Calculated properties

Within r2SCAN+D4, B2 ZrCo [Pm-3m] is found to have an a-axis length of 3.203 Å. When it is measured, a = 3.194 Å (diffraction).
Within RPBE, kotoite-type nickel orthoborate (remark: of the electrons alone, at long wavelengths) is found to have a refr. index of 2.45 and a Δn of 0.119.
CdCl2-type nickel chloride was studied in r2SCAN, where its formation energy per atom equals -1.07 eV atom⁻¹. Measurements on it find a formation enthalpy of -1.09 eV/atom (298 K).
Within PBE+D3, tetragonal bismuth oxyiodide (remark: the highest of several in any direction) is found to have a LO phonon frequency at Γ of 475 cm^-1.
Within B3LYP, hetaerolite (zinc manganite) is found to have a m_spin(Mn) of 3.28 Bohr magnetons.
Within revPBE, GdCd₄O(BO₃)₃ [Cm, no. 8] is found to have an a-axis length of 8.114 Å, a unit-cell edge length b of 16.136 Å, a unit cell dimension c of 3.587 Å and a beta of 100.74 degrees.
Within OFR2, pyrite iron disulfide is found to have a m_spin(Fe) of 0.00 Bohr magnetons.
Within r2SCAN+D4, ytterbium titanate [Fd-3m, no. 227] is found to have a volume per atom of 11.3 Å3/atom. Measurements on Yb2Ti2O7 (Fd-3m) find a volume of 11.48 Å³/atom (293 K, diffraction).
Within HSEsol, scheelite-type lithium gadolinium fluoride is found to have a formation energy per atom of -3.91 eV atom⁻¹.
Within revPBE, tetragonal thallium monosulfide [I4/mcm, no. 140] is found to have an a-axis length of 8.211 Å and a unit cell dimension c of 7.064 Å. Measurements on it find a = 7.77, c = 6.79 Å (TlSe type, normal conditions).
Within B3LYP, Cs₂W₃O₉(TeO₃) [P6₃, no. 173] is found to have a computed band-gap energy of 4.52 eV.
Within vdW-DF3-opt2, Na₂Ga₂GeS₆ [Fdd2, no. 43] is found to have a volume per atom of 23.4 Å3/atom. Experiment gives Na2Ga2GeS6 (Fdd2) a volume of 23.31 Å³/atom (293 K, diffraction).